Computed values

CoNiBe2 (Pmc21, no. 26) by DFT (r2SCAN) => V/N 9.0 Å³/atom
Zn4Si (P-3m1, no. 164) by DFT (r2SCAN) => current spin polarization (I_maj − I_min)/(I_maj + I_min) 0.00 %, min. plasma freq. over all directions 6.92 eV, largest principal value of the plasma frequency tensor 9.12 eV, resistivity–mean free path product 10.4 10⁻¹⁶ Ω m², product of bulk resistivity and mean free path along the most favourable axis 9.2 10⁻¹⁶ Ω m², (ρλ)_max (worst axis) 11.1 10⁻¹⁶ Ω m²
NaLa2AuO6 (P21/c, no. 14) by DFT (r2SCAN) => calculated E_g^dir 2.33 eV
AgGeSbS3 (P21/c, no. 14), (111) face by DFT (r2SCAN) => γ_surf 0.16 J/m^2
Os3Al2Ge2Si (P-4n2, no. 118), (001) face by DFT (r2SCAN) => ionization potential 4.51 eV
MnS (P63/mmc) by DFT (r2SCAN) => V/N 17.0 Å³/atom [observed: MnS (F-43m): volume = 21.95 Å³/atom (diffraction)]
CuW2O6 (R32, no. 155) by DFT (r2SCAN) => second-largest principal plasma energy ħω_p as a fraction of the largest 0.93, total solar absorptance of a smooth, flat surface 62 %, luminous transmittance in daylight (10 nm film) 64 %, −Re(ε)/Im(ε) at a wavelength of 633 nm 0.00, R at 633 nm 31 %, variation of reflectance R with polarisation at 633 nm 3 points
PdCu4Cd4In (R3m, no. 160), (11-20) face by DFT (r2SCAN) => γ_surf 0.98 J/m^2
Ta3As2Se (P-62m) by r2SCAN+rVV10 => magnetic moment 0.00 μB/atom
Rb2SnBr2F2 (Pnma, no. 62) by r2SCAN+rVV10 => calculated E_g 4.03 eV
Zn2BeO3 (Imm2) by r2SCAN with independent particles and HSE06's gap, at long wavelengths => Δn(ω→0) in the IPA 0.027, static refractive index in the independent-particle approximation 1.86
Zn2SiS2 (Cm), (001) surface by DFT (r2SCAN) (remark: may be polar) => γ_surf 0.93 J/m^2